First-principles data

compound	symmetry	system	experimental value	theory	remark	cell volume per atom [A^3/atom]
As2OSeS	P1, triclinic	(010)-plane biaxial strain: -2.4%	-	DFT (LDA)	doubtful: it relaxed to a cell whose proportions differ from the given one's by over 8%	18.3
La$_{3}$ZrO	Pm$\bar{3}$m	-	-	SevenNet-l3i5 (machine-learned potential)	-	26.3
CaZnP	C2/m	-	-	PET-OMat-S (machine-learned potential)	-	21.5
PtMn	R-3m	-	PtMn (P4/mmm): volume 14.66 Å³/atom (diffraction)	r2SCAN+rVV10	not the ground state; doubtful	13.0
Mg$_{4}$RhAg	P4/mmm	-	-	SCAN+rVV10	-	17.5
ordered Cd$_{0.25}$Hg$_{0.75}$Se	I$\bar{4}$2m	-	-	DFT-r2SCAN	-	29.4
FrAgS	Cmcm	-	-	PET-MAD-S 1.6 (machine-learned potential)	-	36.4
niobium(II) oxide	Pm$\bar{3}$m	-0.5% uniaxial strain along [111]	unstrained NbO (Pm-3m): volume 12.44 Å³/atom (diffraction)	DFT-PBEsol	-	12.2
AgNi$_{4}$Sn	F$\bar{4}$3m	-	-	MACE-MPA-0 (machine-learned potential)	-	13.5
Au$_{2}$ZnSiTe$_{4}$	I$\bar{4}$	-	-	B1WC	-	28.3
CsSrBiBr$_{6}$	P312	+1.6% biaxial strain in the (11-20) plane	-	PET-OMat-S+D3(BJ) (machine-learned potential)	-	43.3
LaRh2GaGe	I4mm	-	-	DFT-r2SCAN	-	18.8
RbMgCl3	Pm-3m	-	RbMgCl3 (P63/mmc): volume 25.54 Å³/atom (diffraction)	DFT-PBEsol	-	24.6
MgCdSSe	R3m	-	-	DFT-PBEsol	-	25.3
Y4AuZn2Al	R-3m	-	-	r2SCAN+D3(BJ)	-	22.6
HfNb2Mn	Immm	-	-	DFT-r2SCAN	-	16.9